When orthoferrite YFeO3 is calculated with hybrid DFT (HSE06) (remark: without LO-TO splitting), the ω_max(Γ) is 666 cm⁻¹. Experiment gives RbBr (Fm-3m) a highest zone-centre phonon of 88 cm⁻¹ (film, far-infrared transmission). When rock-salt RbBr (Fm-3m) is calculated with RPBE (remark: without LO-TO splitting), the ω_max(Γ) is 62 cm⁻¹. In the lab, CuSbS2 (chalcostibite, Pnma) shows a highest zone-centre phonon of 335 cm⁻¹ (film, Raman). When chalcostibite CuSbS2 is calculated with BEEF-vdW (remark: without LO-TO splitting), the ω_max(Γ) is 316 cm⁻¹. Measurements on CuO (C2/c) find a highest zone-centre phonon of 625 cm⁻¹ (monoclinic (tenorite), powder, 300 K, Raman spectroscopy). When tenorite (CuO) is calculated with vdW-DF2 (remark: without LO-TO splitting), the ω_max(Γ) is 490 cm⁻¹. As measured, KTaO3 (Pm-3m) has a highest zone-centre phonon of 543 cm⁻¹ (powder, 300 K, infrared reflectivity). We ran HSE06+D3 on KTaO3 (Pm-3m) (remark: without LO-TO splitting) and found that its ω_max(Γ) is 553 cm⁻¹. We ran BEEF-vdW on cubic Mg3Al2Si3O12 (Ia-3d) (remark: without LO-TO splitting) and found that its ω_max(Γ) is 1023 cm⁻¹. In the lab, PdSe2 (Pbca) shows a highest zone-centre phonon of 271.5 cm⁻¹ (orthorhombic puckered pentagonal layered, 300 K, Raman). When orthorhombic PdSe2 is calculated with hybrid DFT (HSE06) (remark: without LO-TO splitting), the ω_max(Γ) is 285 cm⁻¹. In the lab, ZrS2 (P-3m1) shows a highest zone-centre phonon of 335 cm⁻¹ (Raman at room temperature). When 1T-ZrS2 is calculated with rVV10 (remark: without LO-TO splitting), the ω_max(Γ) is 311 cm⁻¹. Experimentally, Ta4AlC3 (P63/mmc) has a highest zone-centre phonon of 685 cm⁻¹ (α, highest Raman-active mode, E1g, Raman spectroscopy). We ran BEEF-vdW on Ta4AlC3 MAX phase (remark: without LO-TO splitting) and found that its ω_max(Γ) is 668 cm⁻¹. When Y3Al5O12 (Ia-3d) is measured, the highest zone-centre phonon is 857 cm⁻¹ (garnet, powder, 300 K, Raman spectroscopy). When YAG (Y3Al5O12) is calculated with r2SCAN+D3 (remark: without LO-TO splitting), the ω_max(Γ) is 876 cm⁻¹. Measurements on FePS3 (C2/m) find a highest zone-centre phonon of 580 cm⁻¹ (at room temperature, by Raman scattering, on a single crystal). When monoclinic FePS3 (C2/m) is calculated with rev-vdW-DF2 (remark: without LO-TO splitting), the ω_max(Γ) is 509 cm⁻¹. Experimentally, NaF (Fm-3m) has a highest zone-centre phonon of 250.5 cm⁻¹. We ran PBE+D3 on rock-salt NaF (remark: without LO-TO splitting) and found that its ω_max(Γ) is 250 cm⁻¹. In the lab, CuGaO2 (R-3m) shows a highest zone-centre phonon of 729 cm⁻¹ (rhombohedral delafossite, Raman spectroscopy). We ran DFT (LDA) on α-CuGaO2 (remark: without LO-TO splitting) and found that its ω_max(Γ) is 732 cm⁻¹. When monoclinic KLuW2O8 is calculated with PBEsol, harmonic, on the crystal relaxed again in that (remark: without LO-TO splitting), the ω_max(Γ) is 921 cm⁻¹. In experiments on Ge (Fd-3m), the highest zone-centre phonon is 301 cm⁻¹ (diamond type, Raman scattering). When Ge is calculated with PET-OMAD, harmonic, on a structure that the potential relaxed and DFT didn't (remark: without LO-TO splitting), the ω_max(Γ) is 284 cm⁻¹. When YbS (Fm-3m) is measured, the zone-centre TO phonon is 199 cm⁻¹ (IR). When rock-salt YbS (Fm-3m) is calculated with optB88-vdW (remark: without LO-TO splitting), the ω_max(Γ) is 222 cm⁻¹.